Computed values

At the r2SCAN level, InSb3Se6 (#11) (remark: doubtful) shows a hole mass (harmonic mean over directions) of 0.726 m_e. At the PBEsol level, the (010) surface of Ca3Zn2As4 (#12) (6.2 Å film) shows a surface energy of 0.90 J/m². At the optB86b-vdW level, As substituting for O (next to 2 Ca and 4 Sr) in Sr3CaO4 (Pm-3m) (1 in 16) shows a calculated widest gap near the Fermi level of 2.099 eV and a calculated gap between filled and empty levels of 0.000 eV. When K2PtBr4 (P4/mmm) is measured, the formation enthalpy is -915.2 kJ/mol (298.15 K, National Bureau of Standards selected thermochemical value). At the TPSS level, potassium tetrabromoplatinate (#123) (remark: doubtful: it includes the strain energy of another functional's geometry) shows a formation energy of -1.17 eV per atom. According to PET-OMat-S (machine-learned potential), Ti3Ta2Ru4Co (#99) has a volume of 14.9 Å³ per atom. According to BLYP, the (11-20) surface of K4PdAs2 (#166) (8.3 Å film) (remark: doubtful: it includes the strain energy of another functional's geometry) has a surface energy of 0.29 J/m². At the r2SCAN+SOC level, Bi substituting for Al in B2 PdAl (Pm-3m) (1 in 16) shows a density of states within about 0.4 eV of the Fermi level of 0.312 states/eV per atom. According to r2SCAN+D3(BJ), In on the Sn site (In_Sn) in WSnS2Se2 (#187) (1 in 4) has a density of states within about 0.4 eV of the Fermi level of 0.242 states/eV per atom. According to r2SCAN, Ge on the Ga site (Ge_Ga) in NaGaTe2 (#122) (1 in 8) has a net spin moment of the cell of 0.999 μB and a largest spin moment on one atom of 0.129 μB. According to LDA, the (100) surface of lithium ozonide (#44) (4.1 Å film) has a density of states within about 0.2 eV of the Fermi level of 0.663 states/eV per atom. At the PBEsol level, the (100) surface of Mg2ZnN2 (I4/mmm) (6.3 Å film) shows a surface energy of 1.61 J/m². At the r2SCAN level, Fr3RbCu3Ag (#69) shows a mean distance from Cu to its 8 nearest neighbours of 3.763 Å.